[PBEsol] Ba2LaRuO6 (space group Fm-3m) (remark: not the ground state): net magnetic moment = 0.30 μB per atom
[HISS] Co3Pd (space group P63/mmc), (0001) surface, t_film = 8.2 Å (remark: doubtful: the result may owe much to the strain of another method's geometry): work function = 4.25 eV
[HSE06] Ti3FeAl3Si2 (space group P-62m), vanadium substituting for titanium, V doping level: 5.56% (remark: doubtful: the cell isn't fully relaxed): density of states within about 0.4 eV of the Fermi level = 0.448 states/eV per atom
[r2SCAN] ordered Zr0.5Ti0.5Te2 (space group P2/m), neutral interstitial nitrogen (N_i), 48-atom supercell, referenced to the pure elements (remark: doubtful: it includes the strain energy of another functional's geometry): formation energy = 0.16 eV
[AK13] Mg2PN3 (space group Cmc21), arsenic substituting for phosphorus (AsP), As doping level: 8.33%: calculated widest gap near the Fermi level = 5.001 eV, calculated gap between filled and empty levels = 5.001 eV [experimental value: undoped Mg2PN3 (Cmc21): band gap = 5.0 eV (powder, diffuse reflectance)]
[MACE-MPA-0 (machine-learned potential)] In2GaBAs4 (space group Pmm2), carbon substituting for arsenic (CAs) (next to 2 B), 1 of 16 replaced: substitution energy = 1.29 eV
[PET-MAD-S 1.6 (machine-learned potential)] Zr4NbPd3 (space group P4/mmm), (110) surface, 4.8 Å film: surface energy = 1.64 J/m²
[rVV10] tin monotelluride (space group Pnma), selenium substituting for tellurium (SeTe), Se doping level: 6.25%: density of states within about 0.4 eV of the Fermi level = 0.079 states/eV per atom
[N12] K4Ta3NbO12 (space group Im-3m), neutral O interstitial, 40-atom cell, from the pure elements (remark: doubtful: it includes the strain energy of another functional's geometry): formation energy = 1.85 eV
[r²SCAN+rVV10] V4Rh4Co (space group I4/mmm): volume = 13.0 Å³ per atom
[vdW-DF3-opt1] Ru3Ir (space group P63/mmc), (10-10) surface, t_film = 9.3 Å: work function = 5.30 eV
[HSE06] In4GaAlSb6 (space group Pmm2), Mg substituting for In (site 2 of 4), 1 in 8 (remark: doubtful): substitution energy = -0.62 eV
[r2SCAN] iridium diboride (space group Pmmn): volume = 9.6 Å³ per atom
[r2SCAN] Au2Ga2Sb (space group P63/mmc), neutral gold on the antimony site (AuSb), 30-atom supercell, referenced to the pure elements: formation energy = 0.00 eV
[r²SCAN+rVV10+SOC] BaPt4Al6 (space group P-6m2), neutral aluminum vacancy (VAl) (12-fold site), 33-atom supercell, referenced to the pure elements (remark: doubtful: it includes the strain energy of another functional's geometry): formation energy = 2.23 eV
[GW (G₀W₀@r²SCAN)] LaAlTa2O8 (space group Cm): calculated widest gap near the Fermi level = 5.329 eV, calculated gap between filled and empty levels = 5.329 eV
[r²SCAN+rVV10] Ti3MoCo2 (space group P4/mmm), (101) surface, 5.7 Å film: calculated band gap = 0.00 eV
[PBEsol] Ca5Ir3O12 (space group P-62m), lead substituting for calcium (PbCa) (6-fold site), 1 of 10 replaced: substitution energy = 3.80 eV
[r2SCAN] Cr2Ir (space group Fd-3m), copper substituting for chromium (CuCr), 1 of 16 replaced: lattice constant a = 6.634 Å, mean distance from the doped site to its 6 nearest neighbours = 2.378 Å, change in volume per atom = 0.161 %
[HSE06] ScInS3, yttrium substituting for scandium (YSc) in a sheet, 1 of 4 replaced (remark: doubtful): ionization potential = 7.12 eV
[AM05] LuLi5 (space group C2/m): density of states within about 0.4 eV of the Fermi level = 0.665 states/eV per atom
[PET-OMat-S (machine-learned potential)] CoAl2 (space group Fm-3m): volume = 15.1 Å³ per atom
[HSE06] TiCu2Al (space group Fm-3m), Ga substituting for Al, 1 in 8: substitution energy = 0.18 eV
[r2SCAN] CsPb2F5 (space group I4/mmm), Cl substituting for F (4-fold site), 1 in 20: calculated widest gap near the Fermi level = 3.926 eV, calculated gap between filled and empty levels = 3.926 eV
[HSE06] Cr2InCl6 (space group P-31m), (11-20) surface, t_film = 12.4 Å: ionization potential = 6.89 eV
[PBEsol+DMFT] V2In (space group I4/mmm), (110) surface, t_film = 4.5 Å: largest lasting moment of a d shell in the paramagnet = 0.410 μB, largest instantaneous moment of a d shell = 1.947 μB, mass enhancement of the quasiparticles = 1.448
[LDA] Ge3C2 (space group Imm2), (110) surface, 11.4 Å film: electron affinity = 4.39 eV
[rVV10] InTeI (space group C2/m), neutral tellurium on the iodine site (TeI), 36 atoms per supercell: net spin moment of the cell = 1 μB, largest spin moment on one atom = 0.409 μB
[HSE06] MgZn2SSe2 (space group Imm2), (100) surface, t_film = 9.9 Å: calculated smallest direct gap = 3.173 eV
[PBEsol+DMFT] Ti3Pt4Bi4 (space group I-42m): largest lasting moment of a d shell in the paramagnet = 0.012 μB, largest instantaneous moment of a d shell = 1.601 μB
[rVV10] SnNb2MoS8 (space group P3m1), bismuth substituting for niobium (BiNb) (site 2 of 2), 1 of 6 replaced: density of states within about 0.4 eV of the Fermi level = 0.355 states/eV per atom, spin polarisation near the Fermi level = -2.30 %, largest spin moment on one atom = 0.166 μB
[PBEsol+D3] Ga3Al2BAs6 (space group P3m1), Si substituting for Al (site 1 of 2), 1 in 6 (remark: doubtful: it includes the strain energy of another functional's geometry): substitution energy = 1.54 eV